Simulation summary

Calculations on tetragonal ordered Mg0.25Hg0.75S (I-42m, tetragonal) with WC yield a cell volume per atom of 25 Å^3/atom.
Calculations on BSi2P (I-42d) (at 8 GPa) with PET-OMAD-S (machine-learned potential) yield a cell volume per atom of 14 Å^3/atom.
Calculations on ramsdellite-type titanium dioxide (at a pressure of 20 GPa) with r2SCAN yield a cell volume per atom of 9 Å^3/atom. Measurements on TiO2 (Pnma) at ambient pressure find a volume of 11.43 Å³/atom (diffraction).
With PBEsol, we obtain for monoclinic ordered In0.25Al0.75N (Pm, monoclinic) a cell volume per atom of 12 Å^3/atom.